{"compound": "bismuth oxytelluride (Bi2O2Te)", "space_group": "I4/mmm, #139", "method": "HSE06", "min. optical phonon freq. at Γ (imag. as negative) [cm⁻¹]": 25.54}
{"compound": "MgZr3", "space_group": "I4/mmm", "system": "+1.5% biaxial strain in the (001) plane", "method": "r²SCAN+D3(BJ)", "remark": "doubtful: the average over energy may be far from the value at the Fermi level itself, and can even change the other way", "DOS near E_F (about ±0.2 eV) [states/eV per atom]": 0.768}
{"compound": "Ta5Cr", "space_group": "P4/mmm, #123", "method": "HSE06", "DOS near E_F (about ±0.2 eV) [states/eV per atom]": 0.990}
{"compound": "BeCuGaS3", "space_group": "Cm", "method": "SevenNet-0+D3(BJ) (machine-learned potential)", "remark": "without LO-TO splitting", "highest-frequency Γ mode without LO–TO splitting [cm⁻¹]": 563}
{"compound": "Ti2Ru", "space_group": "P4/mmm, #123", "method": "OFR2", "ΔE_f [eV per atom]": -0.52}
{"compound": "cubic antiperovskite Sr3GeO", "space_group": "Pm-3m", "method": "SevenNet-l3i5 (machine-learned potential)", "V/N [Å^3/atom]": 26.2, "lab value": "Sr3GeO (Pnma): volume = 25.73 Å³/atom (diffraction)"}
{"compound": "Fe3GaSb2", "space_group": "P6/mmm", "method": "HSE06", "ΔE_f [eV per atom]": 0.10}
{"compound": "LaZrNO2", "space_group": "I2_12_12_1, #24", "method": "r²SCAN+D3(BJ)", "V/N [Å^3/atom]": 14.0}